Calculated properties

* Ni2GaAl (Fm-3m): r2SCAN (remark: metallic, and in good metals electrons carry most of the heat) κ$_{e}$ (Wiedemann–Franz, 300 K) 100 W m-1 K-1, B/G 2.68, longitudinal wave velocity 5.96 km/s, shear wave velocity 2.97 km/s, mean sound velocity v$_{m}$ 3.34 km/s, T$_{D}$ 436 K, glass limit of κ$_{lat}$ 1.3 W m-1 K-1
* C$_{2}$SSbZr$_{4}$ (P$\bar{6}$m2, No. 187): r2SCAN (remark: metallic, and in good metals electrons carry most of the heat) κ$_{e}$ (Wiedemann–Franz, 300 K) 22 W m-1 K-1, B/G 1.95, longitudinal wave velocity 6.25 km/s, shear wave velocity 3.45 km/s, mean sound velocity v$_{m}$ 3.84 km/s, T$_{D}$ 447 K, glass limit of κ$_{lat}$ 1.1 W m-1 K-1
* Rh$_{3}$Sb (Pm$\bar{3}$m, No. 221): r2SCAN (remark: metallic, and in good metals electrons carry most of the heat) κ$_{e}$ (Wiedemann–Franz, 300 K) 42 W m-1 K-1, B/G 2.00, longitudinal wave velocity 5.65 km/s, shear wave velocity 3.10 km/s, mean sound velocity v$_{m}$ 3.45 km/s, T$_{D}$ 416 K, glass limit of κ$_{lat}$ 1.1 W m-1 K-1
* CNb$_{2}$STe (P3m1, No. 156): r2SCAN+rVV10 (remark: metallic, and in good metals electrons carry most of the heat) r²SCAN Wiedemann-Franz electronic thermal conductivity κ$_{el}$ at room temperature 5.2 W m-1 K-1, B/G 1.47, longitudinal wave velocity 4.57 km/s, shear wave velocity 2.73 km/s, mean sound velocity v$_{m}$ 3.02 km/s, T$_{D}$ 345 K, glass limit of κ$_{lat}$ 0.82 W m-1 K-1
* LaNiP (P6$_{3}$/mmc, No. 194): r2SCAN (remark: metallic, and in good metals electrons carry most of the heat) κ$_{e}$ (Wiedemann–Franz, 300 K) 11 W m-1 K-1, B/G 2.33, longitudinal wave velocity 5.18 km/s, shear wave velocity 2.70 km/s, mean sound velocity v$_{m}$ 3.02 km/s, T$_{D}$ 336 K, glass limit of κ$_{lat}$ 0.82 W m-1 K-1
* Al$_{3}$NbNi$_{2}$ (P4/mmm, No. 123): r2SCAN (remark: metallic, and in good metals electrons carry most of the heat) κ$_{e}$ (Wiedemann–Franz, 300 K) 57 W m-1 K-1, B/G 1.92, longitudinal wave velocity 6.87 km/s, shear wave velocity 3.81 km/s, mean sound velocity v$_{m}$ 4.24 km/s, T$_{D}$ 533 K, glass limit of κ$_{lat}$ 1.4 W m-1 K-1
* distrontium nitride (Sr$_{2}$N) (R$\bar{3}$m, No. 166): r2SCAN+rVV10 (remark: metallic, and in good metals electrons carry most of the heat) r²SCAN Wiedemann-Franz electronic thermal conductivity κ$_{el}$ at room temperature 87 W m-1 K-1, B/G 2.51, longitudinal wave velocity 3.47 km/s, shear wave velocity 1.77 km/s, mean sound velocity v$_{m}$ 1.98 km/s, T$_{D}$ 192 K, glass limit of κ$_{lat}$ 0.41 W m-1 K-1
* CaNi2Zn3 (P6/mmm): r2SCAN (remark: metallic, and in good metals electrons carry most of the heat) κ$_{e}$ (Wiedemann–Franz, 300 K) 43 W m-1 K-1, B/G 2.41, longitudinal wave velocity 4.89 km/s, shear wave velocity 2.53 km/s, mean sound velocity v$_{m}$ 2.83 km/s, T$_{D}$ 339 K, glass limit of κ$_{lat}$ 0.89 W m-1 K-1
* SrNiGe2 (Cmcm): r2SCAN (remark: metallic, and in good metals electrons carry most of the heat) κ$_{e}$ (Wiedemann–Franz, 300 K) 27 W m-1 K-1, B/G 1.78, longitudinal wave velocity 4.70 km/s, shear wave velocity 2.67 km/s, mean sound velocity v$_{m}$ 2.96 km/s, T$_{D}$ 327 K, glass limit of κ$_{lat}$ 0.76 W m-1 K-1
* Ru$_{3}$V$_{2}$Zn (P4/mmm, No. 123): r2SCAN (remark: metallic, and in good metals electrons carry most of the heat) κ$_{e}$ (Wiedemann–Franz, 300 K) 21 W m-1 K-1, B/G 2.11, longitudinal wave velocity 6.34 km/s, shear wave velocity 3.42 km/s, mean sound velocity v$_{m}$ 3.82 km/s, T$_{D}$ 479 K, glass limit of κ$_{lat}$ 1.3 W m-1 K-1
* Al$_{5}$Mg (P1, No. 1): r2SCAN (remark: metallic, and in good metals electrons carry most of the heat) electronic thermal conductivity at room temperature from the Wiedemann–Franz law (PBEsol) 150 W m-1 K-1, B/G 2.85, longitudinal wave velocity 6.51 km/s, shear wave velocity 3.18 km/s, mean sound velocity v$_{m}$ 3.58 km/s, T$_{D}$ 415 K, glass limit of κ$_{lat}$ 1.1 W m-1 K-1
* Y2MgS3 (P-3m1): r2SCAN (remark: metallic, and in good metals electrons carry most of the heat) κ$_{e}$ (Wiedemann–Franz, 300 K) 13 W m-1 K-1, B/G 1.83, longitudinal wave velocity 6.09 km/s, shear wave velocity 3.43 km/s, mean sound velocity v$_{m}$ 3.81 km/s, T$_{D}$ 417 K, glass limit of κ$_{lat}$ 0.97 W m-1 K-1
* L11 CuPt (R$\bar{3}$m, No. 166): r2SCAN (remark: metallic, and in good metals electrons carry most of the heat) κ$_{e}$ (Wiedemann–Franz, 300 K) 220 W m-1 K-1, B/G 2.68, longitudinal wave velocity 4.56 km/s, shear wave velocity 2.27 km/s, mean sound velocity v$_{m}$ 2.55 km/s, T$_{D}$ 318 K, glass limit of κ$_{lat}$ 0.89 W m-1 K-1 [experiment: Debye temperature = 314 K (from the low-temperature heat capacity, on a sample with 50.44 at.% Pt)]
* BaSrCa2Zn (P4/mmm): r2SCAN (remark: metallic, and in good metals electrons carry most of the heat) κ$_{e}$ (Wiedemann–Franz, 300 K) 8.5 W m-1 K-1, B/G 1.77, longitudinal wave velocity 3.34 km/s, shear wave velocity 1.89 km/s, mean sound velocity v$_{m}$ 2.11 km/s, T$_{D}$ 176 K, glass limit of κ$_{lat}$ 0.31 W m-1 K-1
* SrLaMg2 (P4/mmm): r2SCAN (remark: metallic, and in good metals electrons carry most of the heat) electronic thermal conductivity at room temperature from the Wiedemann–Franz law (PBEsol) 14 W m-1 K-1, B/G 1.44, longitudinal wave velocity 3.91 km/s, shear wave velocity 2.35 km/s, mean sound velocity v$_{m}$ 2.60 km/s, T$_{D}$ 239 K, glass limit of κ$_{lat}$ 0.46 W m-1 K-1
* Al$_{9}$Co$_{3}$Si (P6$_{3}$/mmc, No. 194): r2SCAN (remark: metallic, and in good metals electrons carry most of the heat) κ$_{e}$ (Wiedemann–Franz, 300 K) 46 W m-1 K-1, B/G 1.63, longitudinal wave velocity 7.75 km/s, shear wave velocity 4.51 km/s, mean sound velocity v$_{m}$ 5.00 km/s, T$_{D}$ 626 K, glass limit of κ$_{lat}$ 1.6 W m-1 K-1
* nickel digermanide (NiGe$_{2}$) (Pnnm, No. 58): r2SCAN (remark: metallic, and in good metals electrons carry most of the heat) κ$_{e}$ (Wiedemann–Franz, 300 K) 47 W m-1 K-1, B/G 1.94, longitudinal wave velocity 5.22 km/s, shear wave velocity 2.88 km/s, mean sound velocity v$_{m}$ 3.21 km/s, T$_{D}$ 385 K, glass limit of κ$_{lat}$ 0.99 W m-1 K-1
* CGaTi$_{2}$ (R3m, No. 160): r2SCAN (remark: metallic, and in good metals electrons carry most of the heat) κ$_{e}$ (Wiedemann–Franz, 300 K) 49 W m-1 K-1, B/G 1.32, longitudinal wave velocity 7.43 km/s, shear wave velocity 4.56 km/s, mean sound velocity v$_{m}$ 5.04 km/s, T$_{D}$ 628 K, glass limit of κ$_{lat}$ 1.6 W m-1 K-1
* AgPtY (Cmcm, No. 63): r2SCAN (remark: metallic, and in good metals electrons carry most of the heat) κ$_{e}$ (Wiedemann–Franz, 300 K) 48 W m-1 K-1, B/G 3.21, longitudinal wave velocity 3.83 km/s, shear wave velocity 1.80 km/s, mean sound velocity v$_{m}$ 2.02 km/s, T$_{D}$ 221 K, glass limit of κ$_{lat}$ 0.55 W m-1 K-1
* AgCu$_{6}$Pt (P4/mmm, No. 123): r2SCAN (remark: metallic, and in good metals electrons carry most of the heat) κ$_{e}$ (Wiedemann–Franz, 300 K) 240 W m-1 K-1, B/G 2.72, longitudinal wave velocity 4.68 km/s, shear wave velocity 2.32 km/s, mean sound velocity v$_{m}$ 2.61 km/s, T$_{D}$ 333 K, glass limit of κ$_{lat}$ 0.95 W m-1 K-1
* AlTi4N2S (P-6m2): r2SCAN (remark: metallic, and in good metals electrons carry most of the heat) κ$_{e}$ (Wiedemann–Franz, 300 K) 21 W m-1 K-1, B/G 1.44, longitudinal wave velocity 8.52 km/s, shear wave velocity 5.12 km/s, mean sound velocity v$_{m}$ 5.66 km/s, T$_{D}$ 723 K, glass limit of κ$_{lat}$ 1.9 W m-1 K-1
* KRh2As2 (I4/mmm): r2SCAN (remark: metallic, and in good metals electrons carry most of the heat) κ$_{e}$ (Wiedemann–Franz, 300 K) 31 W m-1 K-1, B/G 1.65, longitudinal wave velocity 3.95 km/s, shear wave velocity 2.29 km/s, mean sound velocity v$_{m}$ 2.54 km/s, T$_{D}$ 272 K, glass limit of κ$_{lat}$ 0.61 W m-1 K-1
* Sc3IrGa5 (P-62m): r2SCAN (remark: metallic, and in good metals electrons carry most of the heat) κ$_{e}$ (Wiedemann–Franz, 300 K) 27 W m-1 K-1, B/G 1.56, longitudinal wave velocity 5.33 km/s, shear wave velocity 3.13 km/s, mean sound velocity v$_{m}$ 3.47 km/s, T$_{D}$ 399 K, glass limit of κ$_{lat}$ 0.96 W m-1 K-1
* ZrOs (Pm-3m): r2SCAN (remark: metallic, and in good metals electrons carry most of the heat) κ$_{e}$ (Wiedemann–Franz, 300 K) 180 W m-1 K-1, B/G 1.99, longitudinal wave velocity 5.24 km/s, shear wave velocity 2.88 km/s, mean sound velocity v$_{m}$ 3.21 km/s, T$_{D}$ 367 K, glass limit of κ$_{lat}$ 0.91 W m-1 K-1